{"compound": "3C-aluminum nitride", "observed": "AlN (P63mc): transverse speed of sound = 6.396 km/s (single crystal, average of measured single-crystal elastic constants); AlN (hexagonal, P63mc): Vickers hardness = 1200 kgf/mm²; AlN (wurtzite, P63mc): longitudinal speed of sound = 10127 m/s, Debye temperature = 950 K (0 K, calorimetric)", "method": "PET-MAD-S 1.6 (machine-learned potential)", "Vickers hardness (empirical model) [GPa]": 19.97, "speed of sound (longitudinal, polycrystalline) [km/s]": 10.62, "transverse acoustic velocity v_T in polycrystalline form [km/s]": 6.369, "θ_D from the mean sound velocity [K]": 959.9}